anatase (TiO2), at p = 7.5 GPa; DFT-PBEsol; elastic constant C13 165.8 GPa; elastic constant C33 199.7 GPa; elastic constant C44 41.54 GPa; Poisson's ratio (Hill average) 0.371; longitudinal speed of sound in a polycrystal 8.476 km/s; transverse speed of sound in a polycrystal 3.842 km/s; vs observed: TiO2 (P42/mnm) at ambient pressure: Poisson's ratio 0.276 (Hill average of measured elastic constants), longitudinal speed of sound 9.26 km/s (Voigt-Reuss-Hill average of measured elastic constants); TiO2 (rutile, P42/mnm) at ambient pressure: transverse speed of sound 5.138 km/s (single crystal, 298 K, Hill average from single-crystal constants, ultrasonic pulse)
pyrite-type NiAs2; PET-OMAD-S (machine-learned potential); shear modulus (Hill average) 53.46 GPa; Young's modulus (Hill average) 140.0 GPa; elastic constant C11 214.6 GPa; elastic constant C12 76.23 GPa; elastic constant C44 44.94 GPa; Poisson's ratio (Hill average) 0.309
zinc-blende BeS, [111] axis strained uniaxially by +3%; PET-OMAD-S (machine-learned potential) (remark: without LO-TO splitting); top optical phonon 566 cm-1
hexagonal MgCuP (magnesium copper phosphide) in P63/mmc, hexagonal; DFT-PBEsol; density of states within about 0.2 eV of the Fermi level 0.118 states/eV per atom; shear modulus (Hill average) 31.00 GPa; Young's modulus (Hill average) 83.49 GPa; elastic constant C11 198.9 GPa; elastic constant C12 110.8 GPa; elastic constant C13 44.57 GPa
tetragonal Sr2ZnN2 (strontium zinc nitride) in I4/mmm, tetragonal, +2.25% isotropic strain within the (001) plane; GW (G₀W₀@PBE); computed smallest direct gap 1.655 eV
hexagonal NbAs (niobium arsenide) in P63/mmc, hexagonal; BLYP; density of states within about 0.2 eV of the Fermi level 0.680 states/eV per atom; mean Fermi velocity 2.370 10⁵ m/s
cubic La3ScAs4 (lanthanum scandium arsenide) in Pm-3m, cubic; DFT-PBEsol; bulk modulus 73 GPa
vacancy-ordered double perovskite PtRb2Cl6; DFT-PBEsol; Poisson's ratio (Hill average) 0.260; longitudinal speed of sound in a polycrystal 2.493 km/s; transverse speed of sound in a polycrystal 1.421 km/s; elastic Debye temperature 157.0 K
hexagonal LuAuSn intermetallic in P63mc, hexagonal; DFT-PBE; volume 23 Å³/atom; vs observed: LuAuSn (F-43m): volume 23.58 Å³/atom (diffraction)
cubic SrF2; PET-OMat-S (machine-learned potential); volume 17 Å³/atom; vs observed: volume 15.54 Å³/atom (diffraction)
B1 CaTe; DFT-PBEsol; Poisson's ratio (Hill average) 0.240; longitudinal speed of sound in a polycrystal 4.091 km/s; transverse speed of sound in a polycrystal 2.394 km/s; elastic Debye temperature 251.2 K
TaWMo2 in Fm-3m; DFT-r2SCAN; phonon-limited resistivity at 300 K 5 μΩ cm